Calculated properties

| compound | symmetry | case | functional | V/N [Å³/atom] | experiment |
|---|---|---|---|---|---|
| orthorhombic Ru3Nb | Pmm2 | - | optB88-vdW | 15 | - |
| trigonal Hf3C2N | P-3m1 | - | r²SCAN-L | 12 | - |
| tetragonal IrLaMgGe2 | I-4m2 | - | HSE03 | 20 | - |
| α-cristobalite SiO2 | P41212 | +2% uniaxial strain along [001] | r²SCAN-L | 14 | unstrained SiO2 (P41212): volume 14.36 Å³/atom (301 K, diffraction) |
| tetragonal Ir2HfSi2 | I4/mmm | - | PET-OMat-S (machine-learned potential) | 16 | - |
| rhombohedral HfSeH2 | R3m | - | DFT (LDA) | 11 | - |
| Ca3AlGa2Si2TaO14 | C2 | - | SevenNet-0 (machine-learned potential) | 13 | - |
| orthorhombic AuCs4Br3 | Cmmm | - | BEEF-vdW | 53 | - |
| tetragonal SnGeO4 | I-4m2 | - | PET-OMat-S (machine-learned potential) | 13 | - |
| zincblende MgTe | - | +1.6% axial strain in the [001] direction | DFT-PBEsol | 33 | unstrained MgTe (P63mc): volume 33.00 Å³/atom (diffraction) |
| Na2KAt3 | P-3m1 | - | DFT-PBEsol | 39 | - |
| Ta6CN5 | P-31m | - | HSE12 | 11 | - |